## BaCaZnSb2 (Cmc2_1)
r2SCAN+rVV10 results
electron effective mass: 0.29 m_e

## K2Hg3Ge2S8 (C2)
DFT-r2SCAN results
r²SCAN bandgap excluding SOC: 1.76 eV
measured: band gap 2.7 eV

## SrEuNb4O12 (Amm2)
DFT-r2SCAN results
saturation magnetization: 0.32 T
DOS spin polarization at EF: 67 %

## KPaN2 (R-3m)
DFT-r2SCAN results
average atomic basin volume of potassium from Bader analysis: 20.1 Å³
average atomic basin volume of protactinium from Bader analysis: 17.6 Å³
average atomic basin volume of nitrogen from Bader analysis: 16.9 Å³

## MnSn2Te3 (Pnma)
r2SCAN+rVV10 results
closest Mn–Te contact distance: 2.70 Å
closest Sn–Te contact distance: 2.98 Å

## C28H26N4NiS4 (P-1)
r2SCAN+rVV10 results
mean atomic volume: 10.2 Å^3/atom

## NaAg2AcF8 (I422)
DFT-r2SCAN results
distance to the convex hull: 27 meV per atom
E_coh: 4.11 eV per atom
ρ: 5.64 g/cc
formation energy with SOC: -2.660 eV per atom

## C6H6N2O4S (P2_1)
r2SCAN+rVV10 results
average atomic basin volume of carbon from Bader analysis: 10.8 Å³
average atomic basin volume of hydrogen from Bader analysis: 4.8 Å³
average atomic basin volume of oxygen from Bader analysis: 16.8 Å³
average atomic basin volume of nitrogen from Bader analysis: 11.6 Å³
average atomic basin volume of sulfur from Bader analysis: 5.5 Å³